{"formula": "CuAlI4", "case": "sheet, +0.5% biaxial strain in its plane", "xc": "MACE-MPA-0 (machine-learned potential)", "energy relative to the unstrained cell [meV/atom]": 0.292, "mean in-plane stress, positive in tension [N/m]": 0.195}
{"formula": "orthorhombic W₂MoO₉", "sg": "Cmmm", "case": "-2% biaxial strain in the (001) plane", "xc": "PBEsol", "remark": "doubtful: the gap is so narrow that the bands may be inverted", "mean electron mass [m_e]": 0.22}
{"formula": "orthorhombic ordered Ba₀.₅Sr₀.₅TiO₃", "sg": "Amm2", "case": "-0.5% uniaxial strain along [100]", "xc": "PBE", "computed band gap [eV]": 2.03, "experiment": "Ba0.5Sr0.5TiO3 (alloy, Pm-3m): optical gap = 3.05 eV (film, spin-coated at 5500 rpm on Si(100), annealed 850 C, reflectance Tauc plot)"}
{"formula": "monoclinic AuGaSSe", "sg": "Cm", "case": "+0.5% biaxial strain in the (001) plane", "xc": "r2SCAN+D3(BJ)", "volume [Å³/atom]": 22.4}
{"formula": "trigonal Ga₄Al₂N₃As₃", "sg": "P3m1", "case": "-2% biaxial strain in the (0001) plane", "xc": "PET-MAD-S 1.6 (machine-learned potential)", "energy relative to the unstrained cell [meV/atom]": 7.310, "mean in-plane stress, positive in tension [GPa]": -3.683}
{"formula": "monoclinic FeTeS", "sg": "P2₁/c", "case": "+2% uniaxial strain along [010], other dimensions held", "xc": "LDA", "computed band gap [eV]": 0.00}
{"formula": "monoclinic HgAlW₂O₈", "sg": "C2/c", "xc": "PET-MAD-S 1.6 (machine-learned potential)", "volume [Å³/atom]": 11.6}
{"formula": "perovskite-type RbNbO₃", "sg": "Amm2", "case": "-1.5% biaxial strain in the (001) plane", "xc": "PBEsol", "volume [Å³/atom]": 13.2, "experiment": "unstrained RbNbO3 (Amm2): volume = 13.63 Å³/atom (300 K, diffraction)"}
{"formula": "B2 AlRu", "xc": "PBE", "volume [Å³/atom]": 13.6, "experiment": "volume = 13.39 Å³/atom (diffraction)"}
{"formula": "NdOBr", "sg": "Cmme", "case": "+1.5% uniaxial strain along [100], other dimensions held", "xc": "PBEsol", "remark": "doubtful: the gap is so narrow that the bands may be inverted", "hole mass (harmonic mean over directions) [m_e]": 8.486}
{"formula": "hexagonal ReWS₂Se₂", "sg": "P6̄m2", "case": "+2% uniaxial strain along [1-100], other dimensions held", "xc": "LDA", "density of states at the Fermi level [states/eV per atom]": 0.440}
{"formula": "rhombohedral NiAl₆", "sg": "R3̄m", "xc": "SevenNet-l3i5 (machine-learned potential)", "volume [Å³/atom]": 15.2}
{"formula": "cubic Rb₂SnBr₆", "case": "on the lattice of K2SnBr6", "xc": "PET-OMat-S+D3(BJ) (machine-learned potential)", "longitudinal speed of sound in a polycrystal [km/s]": 2.507, "transverse speed of sound in a polycrystal [km/s]": 1.338, "elastic Debye temperature [K]": 139.1}
{"formula": "hexagonal Ga₃V₃N₈", "sg": "P6̄", "case": "-1% biaxial strain in the (0001) plane", "xc": "PET-OMAD-S (machine-learned potential)", "energy relative to the unstrained cell [meV/atom]": 2.060, "mean in-plane stress, positive in tension [GPa]": -2.571}
{"formula": "tetragonal Sn₂GeC", "sg": "P4̄m2", "case": "+2% biaxial strain in the (001) plane, other dimensions held", "xc": "PET-OMat-S (machine-learned potential)", "energy relative to the unstrained cell [meV/atom]": 8.208, "mean in-plane stress, positive in tension [GPa]": 2.868}
{"formula": "SnReSe2Te2", "sg": "Pm", "xc": "r2SCAN+rVV10", "density [g/cm³]": 7.714, "mean distance to the nearest neighbour [Å]": 2.606, "lattice constant a [Å]": 6.080, "lattice constant b [Å]": 3.505, "lattice constant c [Å]": 7.283, "β of the conventional cell [°]": 95.22}
{"formula": "cubic Ba₂TiMoO₆", "sg": "Fm3̄m", "xc": "PBEsol", "energy of formation [eV/atom]": -2.88}
{"formula": "CoNiSi", "sg": "P63/mmc", "xc": "revPBE", "net moment [μB/atom]": 0.12}
{"formula": "rhombohedral ordered Ga₀.₂Al₀.₈As₀.₈P₀.₂", "sg": "R3m", "xc": "PBEsol", "mean electron mass [m_e]": 0.14}
{"formula": "As2S3", "case": "sheet", "xc": "PBE", "electron affinity [eV]": 3.79}
{"formula": "Ga3P2As", "sg": "P3m1", "case": "+5.4% shear strain between [1-100] and [0001]", "xc": "HSE06@PBE", "computed smallest direct gap [eV]": 1.930}
{"formula": "HfZrO4", "sg": "Pc", "case": "+1.6% biaxial strain in the (001) plane, other dimensions held", "xc": "r2SCAN", "computed band gap [eV]": 4.31}
{"formula": "tetragonal TlInSe₂", "xc": "PBEsol", "volume [Å³/atom]": 27.2, "experiment": "volume = 27.90 Å³/atom (diffraction)"}
{"formula": "3C-SiC", "sg": "F-43m", "xc": "WC", "energy relative to the R3m structure [meV/atom]": 0.04}
{"formula": "tetragonal WFeZn₂", "sg": "P4/mmm", "case": "on the lattice of CrFeZn2", "xc": "PBEsol", "net moment [μB/atom]": 0.47}
{"formula": "monoclinic ordered In₀.₅Ga₀.₂₅Al₀.₂₅As", "sg": "Cm", "xc": "HSE06", "computed band gap [eV]": 0.76}
{"formula": "cubic ZnCo₂Ge", "sg": "Fm3̄m", "xc": "PBE", "density [g/cm³]": 8.966, "mean distance to the nearest neighbour [Å]": 2.487, "lattice constant a [Å]": 5.744, "mean distance from the Zn site to its 8 nearest neighbours [Å]": 2.487, "experiment": "a = 5.74 Å (MnCu2Al type)"}
{"formula": "tetragonal Ba₂BiNbO₆", "sg": "P4/mmm", "xc": "PBEsol", "energy of formation [eV/atom]": -2.46}
{"formula": "HfVSe₄", "case": "atomically thin sheet", "xc": "HSEsol", "computed band gap [eV]": 0.00}
{"formula": "rock-salt ZnO", "sg": "Fm-3m", "case": "-1.6% biaxial strain in the (001) plane", "xc": "HSE06@PBE", "computed band gap [eV]": 2.69, "experiment": "unstrained ZnO (wurtzite, P63mc): band gap = 3.2 eV"}
{"formula": "cubic NbCo₂", "sg": "Fd3̄m", "xc": "LDA", "volume [Å³/atom]": 11.9, "experiment": "volume = 12.95 Å³/atom (diffraction)"}
{"formula": "tetragonal ordered PbSn₀.₅Ge₀.₅F₄", "sg": "P4mm", "xc": "vdW-DF", "mean electron mass [m_e]": 0.77}